Calculated properties

We ran non-SCC DFTB (tight binding) on 6H-silicon carbide (initially P63mc) and found that its Hill shear modulus is 186.4 GPa, its Hill Young's modulus EH is 425.4 GPa, its elastic stiffness constant C11 is 461.4 GPa, its elastic stiffness constant C12 is 83.73 GPa, its elastic stiffness constant C13 is 47.87 GPa and its elastic stiffness constant C33 is 495.3 GPa. When it is measured, the shear modulus is 195 GPa (α (mainly 6H), ceramic, hot-pressed, Al-based sintering aid, ultrasonic wave speeds), the Young's modulus is 450 GPa (α (6H)), the C11 is 501 GPa (6H, 300 K), the C12 is 95 GPa (6H, single crystal), the C13 is 52 GPa (6-layer polytype, single crystal, 300 K) and the C33 is 564 GPa (6H, single crystal, 298 K, mixed polytype specimen, predominantly 6H).

We ran DFT (PBEsol) on TaNbC2 [P-6] (+1.2% biaxial strain in the (0001) plane) and found that its atomic volume is 12.1 Å3/atom.